First-principles data

crystal, space group, case, theory, remark, result, experiment
Pd2NiF6, "Cmce, #64", -, r2SCAN, -, maximum site-projected spin moment 1.740 μ_B, -
Ga2Al3Sb4As, "R3m, #160", -, PET-OMAD-S (machine-learned potential), -, G_Hill 28.01 GPa; Hill Young's modulus E_H 71.31 GPa; C11 94.89 GPa; C12 33.50 GPa; C13 28.28 GPa; C33 101.2 GPa, -
tetragonal lead titanium oxide, -, -, PBE, doubtful: it relaxed to a cell whose proportions differ from the given one's by over 8%, atomic volume 14 A^3/atom, volume = 12.63 Å³/atom (diffraction)
CdHgAsCl, "P3m1, #156", at 1.5 GPa, r2SCAN, -, density of states within about 0.2 eV of the Fermi energy 0.139 states/eV per atom, -
K2TaSbO6, "P4/mmm, #123", -, PBEsol, -, effective mass of electrons 0.23 m_0, -
lithium bromide, -, free-standing 2D crystal, vdW-DF, -, calculated E_g^dir 5.707 eV, -
SnGe2Si5, "P3m1, #156", "under biaxial strain of +1.6% in the (0001) plane, other dimensions fixed", GFN1-xTB (tight binding), -, strain energy E_s 6.030 meV/atom; mean in-plane stress σ_∥ (positive = tensile) 2.504 GPa, -
Ge7Si, "R3, #146", "[0001], [1-100] shear strain component = +2.25%", AM05, -, density of states within about 0.2 eV of the Fermi energy 0.150 states/eV per atom, -
AgBiO2, "R-3m, #166", +1% isotropic strain within the (0001) plane, PBE, -, atomic volume 19 A^3/atom, -
ScInAl2O6, P-3m1, at 3 GPa, LDA, -, effective mass of electrons 0.46 m_0, -
TiPdGe, P4/nmm, -, WC, -, density of states within about 0.2 eV of the Fermi energy 0.792 states/eV per atom, -
Ge4SSe2Te, Pm, -2% uniaxial strain along [010], PBE0@PBE, -, calculated E_g^dir 1.901 eV, -
BaAl2ZrO6, "P4/mmm, #123", at 10 GPa, PBE, -, atomic volume 10 A^3/atom, -
Ga4PN3, "P-43m, #215", +2% isotropic strain within the (111) plane, PBEsol, -, strain energy E_s 10.11 meV/atom; mean in-plane stress σ_∥ (positive = tensile) 6.056 GPa, -
Ag5In3Sb4, "Pmm2, #25", -, WC, -, density of states within about 0.4 eV of the Fermi energy 0.380 states/eV per atom, -
Hf2ZrSiO8, "Cm, #8", at 10 GPa, PBE, doubtful, effective mass of electrons 2.60 m_0, -